Computed values

Task: estimate the r2SCAN meta-GGA result for neutral As$_{\mathrm{Ga}}$ (site 1 of 2) in orthorhombic ordered In$_{0.25}$Ga$_{0.75}$As (No. 25) (32-atom host supercell).
Answer: mean outward shift of the defect site's first shell of neighbours 0.135 Å and largest shift of a host atom 0.161 Å

Task: estimate the HSE06 hybrid DFT result for Sn substituting for In (site 2 of 5) in In5Al2PAs6 (Imm2) (1 in 10).
Answer: theoretical widest gap near the Fermi level 0.657 eV and theoretical gap between filled and empty levels 0.000 eV

Q: What does DFT-LDA give for trigonal Co1 Ru5 (No. 164)?
A: The density of states within about 0.4 eV of the Fermi level is 0.967 states/eV per atom, the spin polarisation near the Fermi level is -2.23 % and the largest spin moment on one atom is 0.895 μB.

Q: What does r2SCAN+SOC give for the (101) surface of tetragonal Mo4 Rh1 V5 (No. 123) (film 8.9 angstroms in thickness)?
A: The work function is 3.65 eV.

Task: estimate the SOGGA result for B2 ErZn.
Answer: theoretical band gap 0.00 eV

Q: What does SCAN+rVV10 give for neutral Vac$_{\mathrm{Ge}}$ (site 3 of 3) in monoclinic Ge2 Ir1 (No. 12) (Ge-rich environment, 36 atoms per supercell) (remark: doubtful: it includes the strain energy of another functional's geometry)?
A: The formation energy is 2.27 eV.

Q: What does r2SCAN+rVV10 give for the (110) surface of cubic Co1 Ga1 Li1 Ta1 (No. 216) (film 10.3 angstroms in thickness)?
A: The work function is 3.52 eV.

Q: What does r2SCAN meta-GGA give for NdPt (Cmcm)?
A: The net magnetic moment is 1.72 μB per atom.

Task: estimate the r2SCAN meta-GGA result for a neutral Zn vacancy in YCo2Zn (R3m) (32-atom cell).
Answer: mean outward shift of the defect site's first shell of neighbours -0.030 Å and largest shift of a host atom 0.115 Å

Q: What does MACE-MPA-0 (machine-learned potential) give for As$_{\mathrm{Te}}$ (next to 3 Hf) in a sheet of Hf3 Se6 Sn1 Te2 (site fraction 1/6)?
A: The substitution energy is 1.10 eV.

Q: What does HSE06 hybrid DFT give for hexagonal Hf2 Sb3 Sc3 (No. 193)?
A: The density of states within about 0.4 eV of the Fermi level is 0.426 states/eV per atom.

Q: What does DFT (PBEsol) give for monoclinic Au1 Cu2 In4 Pd1 Sn8 (No. 12)?
A: The density of states within about 0.4 eV of the Fermi level is 0.446 states/eV per atom and the energy of mixing from AuCuIn2Sn4 and PdCuIn2Sn4 in the P2/m structure is -0.235 meV/atom.

Task: estimate the N12 result for neutral H$_{\mathrm{i}}$ in trigonal O8 P2 Sn1 Sr1 (No. 147) (36-atom host supercell, chemical potentials taken from the elemental phases) (remark: doubtful).
Answer: formation energy 0.73 eV

Q: What does N12 give for orthorhombic Ru1 Ta6 W5 (No. 71)?
A: The density of states within about 0.4 eV of the Fermi level is 0.586 states/eV per atom.

Task: estimate the r2SCAN meta-GGA result for orthorhombic Ir1 Ni3 Pd2 (No. 38).
Answer: mean distance from Pd to its 12 nearest neighbours 2.646 Å

Task: estimate the HISS result for the (11-20) surface of LaScNi2Si2 (P-3m1) (4.1 Å film).
Answer: density of states within about 0.2 eV of the Fermi level 0.482 states/eV per atom

Q: What does DFT (PBEsol) give for neutral Vac$_{\mathrm{Sc}}$ (next to 2 As and 4 Te) in monoclinic As1 Sc4 Te4 (No. 12) (27-atom host supercell)?
A: The density of states within about 0.4 eV of the Fermi level is 0.192 states/eV per atom.

Q: What does r2SCAN meta-GGA give for Si$_{\mathrm{Al}}$ in rhombohedral Al1 Ba1 (No. 166) (site fraction 1/14)?
A: The lattice constant a is 4.545 Å, the lattice constant c is 27.96 Å, the mean distance from the doped site to its 3 nearest neighbours is 2.568 Å and the change in volume per atom is -1.734 %.

Task: estimate the r2SCAN meta-GGA result for a (110) film of Fe4Ge (about 9 Å thick, with Os for the outermost Fe).
Answer: density of states within about 0.2 eV of the Fermi level 0.550 states/eV per atom, spin polarisation near the Fermi level -20.94 % and largest spin moment on one atom 2.984 μB

Task: estimate the optB88-vdW result for tetragonal Cl4 O1 Re1 (No. 79).
Answer: largest spin moment on one atom 0.679 μB

Task: estimate the PET-OMAD-S (machine-learned potential) result for the (110) surface of tetragonal Ga2 Ge1 Se1 (No. 122) (film 10.1 angstroms in thickness).
Answer: surface energy 0.58 J/m²

Q: What does DFT (PBEsol) give for a neutral Ba vacancy (12-fold site) in Ba2Ta2O7 (Cmcm) (44-atom cell)?
A: The theoretical widest gap near the Fermi level is 2.929 eV and the theoretical gap between filled and empty levels is 0.000 eV.

Task: estimate the rev-vdW-DF2 result for Sb$_{\mathrm{Si}}$ in tetragonal Ga1 Pd2 Si1 Sr1 (No. 129) (site fraction 1/8).
Answer: density of states within about 0.4 eV of the Fermi level 0.543 states/eV per atom

Q: What does r2SCAN+D3(BJ) give for a 2D form of orthorhombic I3 Np1 (No. 63) (number of layers: 2)?
A: The electron affinity is 4.14 eV.

Q: What does r2SCAN+rVV10 give for C$_{\mathrm{N}}$ in cubic Co8 N1 (No. 225) (site fraction 1/4) (remark: doubtful: it includes the strain energy of another functional's geometry)?
A: The substitution energy is 0.61 eV.

Q: What does vdW-DF3-opt1 give for the (10$\bar{1}$0) surface of hexagonal Al3 Co1 Sc3 Sn2 (No. 189) (film 12.0 angstroms in thickness)?
A: The density of states within about 0.2 eV of the Fermi level is 0.570 states/eV per atom.

Task: estimate the r2SCAN meta-GGA result for neutral Vac$_{\mathrm{N}}$ (site 2 of 8) in monoclinic Al6 Ga1 N8 Sc1 (No. 6) (32-atom host supercell).
Answer: mean outward shift of the defect site's first shell of neighbours -0.085 Å and largest shift of a host atom 0.190 Å

Task: estimate the DFT (PBEsol) result for monoclinic As1 Na1 S2 (No. 15).
Answer: theoretical smallest direct gap 1.154 eV
In experiments on As1 Na1 S2 (P21/c), the band gap is 2.23 eV.

Q: What does DFT (PBEsol) give for a neutral Cd vacancy (site 2 of 2) in Cd4HfSnO8 (P2/m) (28-atom cell, from the pure elements)?
A: The formation energy is 4.52 eV.

Q: What does r2SCAN+D3(BJ)-ATM give for the (100) surface of monoclinic Ag7 In3 (No. 12) (film 7.3 angstroms in thickness)?
A: The density of states within about 0.2 eV of the Fermi level is 0.453 states/eV per atom.

Task: estimate the r2SCAN meta-GGA result for Tl$_{\mathrm{Al}}$ (next to 10 Al and 2 Si) in tetragonal Al8 Si1 (No. 139) (site fraction 1/64).
Answer: substitution energy 1.67 eV

Task: estimate the DFT (PBEsol) result for the (001) surface of monoclinic Cu5 Pt1 (No. 10) (film 6.2 angstroms in thickness).
Answer: theoretical band gap 0.00 eV